Calculated properties

beta-Li₃Sb, -0.75% uniaxial strain along [111]; DFT-PBEsol; B_0 35 GPa
IrCu (space group Pmmn); DFT (r2SCAN); B_0 234 GPa
CsCl-type CsI (space group Pm3̄m); DFT-PBEsol; B_0 13 GPa; vs lab value: bulk modulus = 11.9 GPa (CsCl structure, from equation-of-state fit, high-pressure X-ray diffraction)
Al₃AsSb₂ (space group P3m1); DFT-PBEsol; B_0 58 GPa
Heusler TiRu₂Al; PET-OMAD-S (machine-learned potential); B_0 203 GPa
TlBiTe₂ (space group R3̄m); PET-OMAD-S (machine-learned potential); B_0 32 GPa
L12 AuPd₃ (space group Pm3̄m); DFT-PBEsol; B_0 198 GPa
rock-salt NbC (space group Fm-3m); PET-MAD-S 1.6 (machine-learned potential); B_0 213 GPa; vs lab value: bulk modulus = 311 GPa (NaCl type)
Ru2GeSi (space group P4/mmm); DFT (r2SCAN); B_0 255 GPa
sphalerite-type CdSe; PET-OMAD-S (machine-learned potential); B_0 51 GPa; vs lab value: CdSe (P63mc): bulk modulus = 55 GPa
body-centered cubic Ta, at 8 GPa; PET-OMAD-S (machine-learned potential); B_0 205 GPa; vs lab value: Ta (Im-3m) at ambient pressure: bulk modulus = 196 GPa (single crystal, 298 K, ultrasonic pulse superposition)
antiperovskite Sc3BIn (space group Pm-3m); PET-OMAD-S (machine-learned potential); B_0 75 GPa
cubic ZrC; DFT-PBEsol; B_0 237 GPa; vs lab value: bulk modulus = 223 GPa (cubic, polycrystal, 293 K)
MgCdGe₂O₆ (space group R3); DFT-PBEsol; B_0 167 GPa
β-cristobalite SiO₂ (space group I4̄2d); DFT-PBEsol; B_0 23 GPa; vs lab value: SiO2 (amorphous, fused silica): bulk modulus = 37 GPa (approximate value)
cassiterite (SnO₂), -3% biaxial strain in the (001) plane; DFT-PBEsol; B_0 231 GPa; vs lab value: unstrained SnO2 (cassiterite, P42/mnm): bulk modulus = 200 GPa (isothermal)
cubic GaSb; PET-OMAD-S (machine-learned potential); B_0 48 GPa; vs lab value: bulk modulus = 57 GPa (zincblende)
3C-SiC (space group F-43m), -3.6% biaxial strain in the (001) plane; DFT-PBEsol; B_0 266 GPa; vs lab value: unstrained SiC (β (cubic), F-43m): bulk modulus = 224 GPa
TiSiO₄ (space group I4̄m2); DFT-PBEsol; B_0 117 GPa
Hf₂CuAl (space group P4/mmm); DFT (r2SCAN); B_0 125 GPa
cubic KCaF₃; DFT-PBEsol; B_0 53 GPa
MoTaW₂ (space group P4/mmm); DFT (r2SCAN); B_0 279 GPa
KYS₂ (space group R3̄m), +1.5% biaxial strain in the (0001) plane; DFT-PBEsol; B_0 44 GPa
HfWSi (space group P3m1); DFT-PBEsol; B_0 165 GPa